First-principles data

Crystal, Symmetry, Case, Theory, Remark, Result, experiment
C15 TaV2, Fd-3m, -, LAK, -, density of states within about 0.4 eV of the Fermi level 1.498 states/eV per atom, -
B11 TiAu, P4/nmm, "As substituting for Ti, 1 in 16", r2SCAN+rVV10+SOC, -, density of states within about 0.4 eV of the Fermi level 0.534 states/eV per atom, -
La3RuTe, C2/m, "(010) surface plane, t_film = 8.6 Å", r2SCAN, -, mean distance to the nearest neighbour 2.764 Å; distance between the film's outermost nuclei 6.945 Å; shortest distance between two atoms 2.373 Å, -
ZrVSe4, P2/m, "two-dimensional (2D) nanosheet, number of layers: 2", rVV10, -, cleavage energy 0.48 J/m², -
Y3Rh2Sn, -, "slab cut parallel to the (101) plane, ≈10-Å-thick layer with the outermost Rh substituted by Co, indices in the ordered crystal's lattice basis", PBEsol, -, theoretical band gap 0.00 eV, -
L1₂-ordered Pt3Ag, -, "lutetium at the silver position, 1/8 substitution", r2SCAN, doubtful, substitution energy -4.33 eV, -
Ba2LaRuO6, P-1, "Y substituting for Ba, 1 in 6", HISS, not the ground state, theoretical gap between filled and empty levels 1.556 eV; net spin moment of the cell 8 μB, -
LiH2N, C2/c, "two-dimensional (2D) nanosheet, 1L", HISS, -, electron affinity 0.98 eV, -
MgY2In9, P4/mmm, "neutral Y vacancy, 24-atom cell", r2SCAN, -, density of states within about 0.4 eV of the Fermi level 0.435 states/eV per atom, -
PtIn2, Fm-3m, -, r2SCAN, -, volume 21.9 Å³ per atom, volume = 21.37 Å³/atom (diffraction)
GeF2, P2_12_12_1, "tin at the germanium position, Sn doping level: 12.5%", r2SCAN+rVV10, -, theoretical widest gap near the Fermi level 4.348 eV; theoretical gap between filled and empty levels 4.348 eV, -
BeZnGe2As4, I-42m, -, HISS, -, theoretical band gap 0.75 eV, -
GaSiO3, P-31m, "(11-20) surface, 7.0 Å film", TASK, -, electron affinity 2.74 eV, -
Hf6VSb2, P-62m, -, OFR2, -, formation energy -0.35 eV per atom, -
ordered InSbS1.5Te1.5, R3m, -, r2SCAN+D3(BJ), -, theoretical widest gap near the Fermi level 0.518 eV; theoretical gap between filled and empty levels 0.518 eV, -
CrP4, C2/c, -, HSE06, doubtful: it includes the strain energy of another functional's geometry, formation energy -0.18 eV per atom, -
Nb3Cr, Fm-3m, -, LAK, -, density of states within about 0.4 eV of the Fermi level 1.170 states/eV per atom, -
Fe4CoPd2Ni, P4mm, -, EAM (force field), doubtful: it relaxed to a cell whose proportions differ from the given one's by over 8%, elastic constant C44 100.7 GPa; Poisson's ratio (Hill average) 0.375; longitudinal speed of sound in a polycrystal 4.875 km/s; transverse speed of sound in a polycrystal 2.180 km/s; elastic Debye temperature 316.6 K, -
YSc2ZrSb2, I4mm, "neutral vacant yttrium site, 30-atom simulation cell", r2SCAN, -, density of states within about 0.4 eV of the Fermi level 1.012 states/eV per atom, -
Sr2HfPtO6, C2/m, "neutral Pt interstitial, 30-atom cell, from the pure elements", r2SCAN, doubtful, formation energy 5.77 eV, -
delta-AuSn, P63/mmc, -, HISS, -, density of states within about 0.4 eV of the Fermi level 0.287 states/eV per atom, -
Sc4IrNi2, R-3m, "(0001) surface plane, t_film = 7.2 Å", r2SCAN, -, surface energy 1.06 J/m², -
Hf2TiSSe5, P3m1, "neutral vacant sulfur site, 36-atom simulation cell", HSE06+D3(BJ), "doubtful: the k-points may have missed a band edge, or a crossing of bands", theoretical gap between filled and empty levels 0.039 eV, -
La2Ru2Al, Immm, "neutral vacant ruthenium site, 35-atom simulation cell", OFR2, -, density of states within about 0.4 eV of the Fermi level 0.726 states/eV per atom, -